With r2SCAN meta-GGA, we obtain for PbSe (Pm-3m) a mean atomic volume of 26.7 Å³ per atom. Experiment gives PbSe (Fm-3m) a volume of 28.67 Å³/atom (298 K, diffraction).
Calculations on ZrV2C2 (Immm) with r2SCAN meta-GGA yield a ρ of 5.854 g/cm³, a mean NN distance of 2.072 Å, a lattice parameter a of 3.113 Å, a length of lattice vector b of 3.996 Å, a cell parameter along the c axis of 9.900 Å and a mean bond length between the V site and its 4 nearest neighbours of 2.024 Å.
With r2SCAN meta-GGA, we obtain for Ti3Mo (Imma) a ρ of 6.020 g/cm³, a mean NN distance of 2.724 Å, a lattice parameter a of 6.487 Å, a length of lattice vector b of 6.605 Å, a cell parameter along the c axis of 6.168 Å and a shortest Mo–X distance (X any atom) of 2.700 Å.
Calculations on NpSn3 (P4/mmm) (+1.5% biaxial strain in the (100) plane, other dimensions held) with r2SCAN meta-GGA yield a density of states within about 0.4 eV of the Fermi energy of 0.693 states/eV per atom and a largest on-site spin moment of 3.939 μB. When unstrained NpSn3 (AuCu3 type, Pm-3m) is measured, the ordered moment is 0.3 μB (for Np, Mössbauer resonance).
With r2SCAN meta-GGA, we obtain for MgHfPd2 (Fm-3m) a c44 of 56.33 GPa, a Poisson's ratio ν_H in the Hill approximation of 0.358, a longitudinal sound velocity v_l (polycrystalline) of 4.410 km s⁻¹, a speed of sound (shear waves, polycrystal) of 2.073 km s⁻¹ and a Θ_D (elastic) of 270.2 K.
Calculations on Au4Cu4Ge (I4/mmm) with DFT (PBEsol) yield a bulk modulus of 153 GPa.
With r2SCAN meta-GGA, we obtain for Ca2La2Pd2CuAg (Cm) (pressure: 1.5 GPa) a lattice parameter a of 7.993 Å, a length of lattice vector b of 8.863 Å, a cell parameter along the c axis of 5.913 Å, a ρ of 6.253 g/cm³, a mean NN distance of 2.893 Å and a shortest bond length from Ca to its first coordination sphere of 3.036 Å.
Calculations on W2MoSe6 (P-6m2) (pressure: 2 GPa) with r2SCAN+D3(BJ) yield a mean atomic volume of 20.3 Å³ per atom.
With GLLB-SC, we obtain for Ca3PSb (Pmmn) an orientationally averaged effective hole mass (harmonic average) of 0.507 m_e.
Calculations on CdLaAu2Zn2 (P-3m1) with DFT (PBEsol) (remark: doubtful: it relaxed to a cell whose proportions differ from the given one's by over 8%) yield a lowest zone-centre optic mode frequency (negative when imaginary) of 58.66 cm^-1.
Calculations on YLuZr6Cu4 (I4mm) with MACE-MPA-0 (machine-learned potential) (remark: without LO-TO splitting) yield an ω_max(Γ) of 183 cm^-1.
Calculations on Sc8SnPb3N2 (Amm2) with HSE06 hybrid DFT (remark: doubtful: it includes the strain energy of another functional's geometry) yield an E_f of -1.05 eV/atom.
With DFT (PBEsol), we obtain for Rb2SnPbAsBi (P3m1) (P3m1 order with 0% unlike pairs) a mean atomic volume of 37.2 Å³ per atom.
With HSE03, we obtain for Al2W2O7 (C2/m) a calculated E_g of 0.00 eV.
With HSE06 hybrid DFT, we obtain for AlB2-type titanium diboride (+3.6% strain along the [11-20] axis, no transverse cell relaxation) a density of states within about 0.2 eV of the Fermi energy of 0.099 states/eV per atom, an energy relative to the unstrained structure of 22.65 meV atom⁻¹ and a σ (uniaxial, tension positive) of 23.21 GPa.
Calculations on La2Sc2HfZrPt4 (C222) with r2SCAN meta-GGA yield a Θ_D (elastic) of 195.0 K.